Simulation summary

[DFT-r2SCAN] NdRh₃C (space group #221): plasma energy = 2.6 eV, root mean square Fermi speed = 0.54 ×10⁶ m/s, coupling weighted logarithmic mean phonon energy = 16 meV, coupling weighted root mean square phonon energy = 24 meV, lambda times mean square phonon energy = 130 meV², phonon energy below which half of lambda lies = 16 meV
[DFT-r2SCAN] CuGePS (space group #160), calculated at 600 K: cubic forces at classical thermal displacements percent of harmonic = 24, four phonon percent of heat carrying phonons scattering = 21, tunnelling percent of conductivity = 1
[r2SCAN+U] MgCoSiO₄ (space group #62): mean phonon frequency (Mg) = 311 cm-1, mean phonon frequency (Co) = 212 cm-1, mean phonon frequency (Si) = 585 cm-1, mean phonon frequency (O) = 498 cm-1
[HSE06+SOC] SrCaZnN₂ (space group #107): undoped Seebeck coefficient with scattering by density of states (900 K) = -599 μV/K
[r2SCAN+SOC] ZrPdSn (space group #216), electron transport (remark: The undoped crystal's own electrons and holes change the coefficient by 10 μV/K or more up to 10¹⁸ per cm³ at 600 K and up to 10¹⁹ at 900 K, and the second set's often at heavier doping and lower temperature too. Those values hang on the gap, and on giving electrons and holes the same relaxation time. HSE06 gives these bands a gap of 0.63 eV): highest power factor over relaxation time (300 K) = 13 ×10¹⁰ W/(m K² s), highest power factor over relaxation time (600 K) = 36 ×10¹⁰ W/(m K² s), highest power factor over relaxation time (900 K) = 62 ×10¹⁰ W/(m K² s)
[r2SCAN+U] NiPtF6 (space group P-31c), at 600 K: median free path (heat carriers) = 16 nm, median speed (heat carriers) = 2.3 km/s, median lifetime (heat carriers) = 6.5 ps
[DFT-r2SCAN] NbRhSn (space group #216): volume = 19.5 Å³/atom [lab value: volume 19.21 Å³/atom (diffraction)]
[DFT-r2SCAN] AgScCr₂O₈·2H₂O (space group #2): static dielectric constant = 11.3